DFT results

- (11-20) trigonal Cd2ZnTe3 surface [P3m1], film thickness 4.6 Å: LDA conduction band minimum below the vacuum level 3.49 eV
- (11-20) rhombohedral Al2O3 surface [R-3], film thickness 9.6 Å: PBEsol calculated min. direct gap 3.706 eV [experiment: bulk Al2O3 (α, R-3c): band gap 8.8 eV (direct)]
- monoclinic Sn2SiS4 [P2_1/c], point defect Sb_Sn (3-fold site), 1/8 substitution: SevenNet-l3i5 (machine-learned potential) (remark: doubtful: it includes the strain energy of another functional's geometry) ΔE_sub 1.07 eV
- rhombohedral MgZn4SSe4 [R3m]: vdW-DF-C09 hole effective mass mh* harmonically averaged over directions 0.316 m0
- cubic YRh3C [Pm-3m], neutral point defect Va_Y, 40-atom cell, chemical potentials of the pure elements: r2SCAN energy of formation 4.83 eV
- ZnMn2Se4 [Fd-3m]: PBEsol average DOS within approximately ±0.4 eV of the Fermi level 0.557 states/eV per atom, DOS spin polarization near EF 18.11 %, largest on-site spin moment 3.531 μ_B
- Ru2Cu3Al5 [C2/m], (110) surface, 11.9 Å film: PBEsol vacuum work function 4.56 eV
- cubic CdZnIn4O8 [F-43m], neutral point defect In_i, 28-atom cell, chemical potentials of the pure elements: SevenNet-l3i5 (machine-learned potential) energy of formation 3.25 eV
- (100) orthorhombic Cd3SeTe2 surface [Imm2], film thickness 9.0 Å: MACE-MPA-0 (machine-learned potential) surface energy 0.18 J m-2
- TlAlPAs [P3m1], (11-20) surface, 8.2 Å film: PBE0@PBE IP 6.02 eV
- rhombohedral ScGaAl2O6 [R3], point defect Si_Ga, 1/4 substitution: HSE06 (remark: doubtful: the moment doesn't fit the electron count, so bands are partly filled on this k-mesh) calculated largest energy gap near the Fermi level 6.375 eV, calculated energy gap between occupied and unoccupied states 0.000 eV, net spin magnetization integrated over the cell 0.750 μ_B, largest on-site spin moment 0.185 μ_B
- (100) orthorhombic Si2CGe surface [Pmn2_1], film thickness 10.1 Å: MACE-MPA-0 (machine-learned potential) surface energy 1.02 J m-2
- YScAlN3 [P3m1], neutral Y vacancy, 24-atom cell, from the pure elements: PET-OMat-S+D3(BJ) (machine-learned potential) energy of formation 7.94 eV
- rhombohedral WSSe [R3m], two-dimensional (2D) nanosheet, 2L: HSE06@PBE calculated VBM–CBM gap 1.56 eV [experiment: WSSe (R3m): optical gap 1.84 eV (film, 1 layer, photoluminescence band centre)]
- (110) tetragonal SnSe2 surface [I-42d], film thickness 22.3 Å: PBE+D3(BJ) conduction band minimum below the vacuum level 5.05 eV [experiment: SnSe2 (P-3m1): electron affinity 5.18 eV (n-type)]
- triclinic Si6Ge3CSn2 [P1]: PBEsol lattice parameter along the a axis 6.693 Å, lattice parameter b 6.695 Å, cell parameter along the c axis 6.724 Å